DFT results

According to WC, CrS2 (space group Pa-3) has a calculated band gap of 0.00 eV.
At the r2SCAN+D3(BJ) level, InS (space group R-3m, rhombohedral) shows a calculated band gap of 1.18 eV. Experiment gives InS (Pnnm) a band gap of 1.9 eV (single crystal, 300 K, optical measurements).